Crystal & Space group & System & Theory & Remark & Result & experiment \\
\hline
LaHg$_{2}$ & P6/mmm & - & r2SCAN+rVV10 & - & calculated band gap 0.0 eV & - \\
Hf$_{3}$Se$_{2}$ & P6$_{3}$/mmc & - & DFT-r2SCAN & - & density 11.41 g/cm³; energy above competing phases 0 meV/atom; cohesive energy 5.97 eV/atom; states at Fermi level 0.21 per eV per atom & - \\
ZnIn2SnO6 & Ibca & gap: HSE06, wavelength: 589, thickness: 500 & an independent-particle absorption spectrum (r2SCAN, shifted to HSE06's gap) & - & calculated height of the onset of absorption above the band gap 1.00 eV; refractive index at 589 nm 2.01; birefringence at 589 nm 0.005 & - \\
CaNb$_{2}$Ir$_{2}$ & I4/mmm & - & DFT-r2SCAN & - & net magnetic moment 0.0 μB/atom & - \\
AgInS2 & Pna21 & Pt on In's site & the study of a defect (r2SCAN, against HSE06's band edges) & - & defect's formation energy in mid-gap, under the growth that favours it 2.18 eV & - \\
MgRh$_{3}$In$_{3}$ & R-3m & - & r2SCAN+rVV10 & - & density 9.02 g/cm³; energy above competing phases 23 meV/atom; cohesive energy 4.41 eV/atom; states at Fermi level 0.41 per eV per atom & - \\
Sc$_{2}$Zr$_{3}$N$_{4}$(30-1) surface & C2/m & - & DFT-r2SCAN & - & work function 2.6 eV & - \\
Th4Si3S & Cmmm & (201) surface & DFT-r2SCAN & on (201), N next to Th, H to Si and Th & barrier to splitting adsorbed NH3 in r2SCAN 0.92 eV; transition-state energy for splitting NH3 in r2SCAN -0.136 eV; energy of NH3's fragments side by side in r2SCAN -0.97 eV & - \\
CaVO$_{2}$ & R-3m & - & r2SCAN+rVV10 & - & largest atomic moment 2.11 μB; magnetisation 0.00 T; lead of parallel spins over the best other order -186 meV per magnetic atom & - \\
Rb$_{8}$Li$_{8}$Mg$_{7}$RuO$_{16}$ & Cm & - & DFT-r2SCAN & - & formation energy -2.0 eV/atom & - \\
BaS$_{3}$ & P-42$_{1}$m & - & G0W0 with spin-orbit coupling & - & calculated band gap 3.0 eV & BaS3 (P-421m): band gap 2.51 eV (nanostructure, diffuse reflectance) \\
GeSb$_{2}$Se$_{4}$ & R-3m & - & an optimally tuned hybrid (PBE-based) & - & tuned share of exact exchange at short range 19.4 %; spread of the Wannier function that it's tuned on 5.35 Å² & - \\
BaTa$_{2}$O$_{6}$ & P-31m & - & r2SCANh & - & formation energy -3.3 eV/atom & - \\
In3VO6 & R-3 & - & DFT-r2SCAN & the magnetic order is undecided & net magnetic moment 0.0 μB/atom & - \\
perovskite-type YRh$_{3}$B & Pm-3m & - & DFT-r2SCAN & the magnetic order is undecided & net magnetic moment 0.1 μB/atom & - \\
Ca26Mg(O2)27 & I4/mmm & - & DFT-r2SCAN & - & density 3.32 g/cm³; energy above competing phases 102 meV/atom; cohesive energy 4.64 eV/atom & - \\
HgCd$_{2}$Te$_{3}$ & Cc & - & DFT-r2SCAN & - & density 6.33 g/cm³; energy above competing phases 4 meV/atom; cohesive energy 2.01 eV/atom & - \\
BiMoO$_{4}$ & Pnna & ion: O, by: vacancy, directions: 1 & r2SCAN (on a learned potential's structures, which DFT didn't relax again where its forces were small, with any size correction from that potential's own relaxations) & - & migration barrier for O by vacancies along the easiest path 0.35 eV & - \\
NaSn$_{2}$Se$_{3}$ & Immm & - & r2SCAN+rVV10 & - & density 5.50 g/cm³; energy above competing phases 16 meV/atom; cohesive energy 3.39 eV/atom; states at Fermi level 0.37 per eV per atom & - \\
Fe3Ir2 & C2/m & - & DFT-r2SCAN & - & bulk modulus 223 GPa & - \\
hardystonite (Ca$_{2}$ZnSi$_{2}$O$_{7}$) & - & compare: mixture & RPBE & - & volume in RPBE 13.66 Å³ per atom; formation energy in RPBE -2.588 eV per atom & volume 12.80 Å³/atom (diffraction) \\
HgAsI & P2$_{1}$/m & - & rev-vdW-DF2 & - & density 6.93 g/cm³; energy above competing phases 72 meV/atom & - \\
CsNi$_{2}$In$_{9}$ & P6/mmm & - & r2SCAN+rVV10 & - & elongation of the equilibrium shape 1; flatness of the equilibrium shape 1.05; share of the equilibrium shape on its main form of face 44 %; mean surface energy of the equilibrium shape 0.701 J/m²; formation energy of a 5 nm particle -0.076 eV per atom; sphericity of the equilibrium shape 0.96 & - \\
HfPtGe(013) surface & Pnma & - & DFT-PBEsol & - & work function 4.4 eV & - \\